Simulation summary

## BeScAlS4 (space group P21/c)
r2SCANh results
V/N: 20 Å3/atom

## CoO (cobalt(II) oxide) (space group C2/m, monoclinic)
r2SCAN+U+rVV10 results
V/N: 11 Å3/atom
lab value: CoO (Fm-3m): volume 9.65 Å³/atom (diffraction)

## C2 Lu1 Na1 O6 (space group C2/c, monoclinic)
PBE0 results
V/N: 12 Å3/atom

## CsLaAc4Bi4S2 (space group P-3m1)
optB86b-vdW results
V/N: 38 Å3/atom

## Cu1 K1 Sc2 Se4 (space group R3m, rhombohedral)
r2SCAN results
V/N: 23 Å3/atom

## Pt3 S2 Zn2 (space group R$\bar{3}$m, rhombohedral)
r2SCAN results
V/N: 17 Å3/atom

## CrSb (chromium antimonide) (space group P4/nmm, tetragonal)
r2SCAN results
V/N: 21 Å3/atom
lab value: CrSb (P63/mmc): volume 19.88 Å³/atom (diffraction)

## RbNaIn2Te4 (space group I-4)
r2SCAN+rVV10 results
V/N: 38 Å3/atom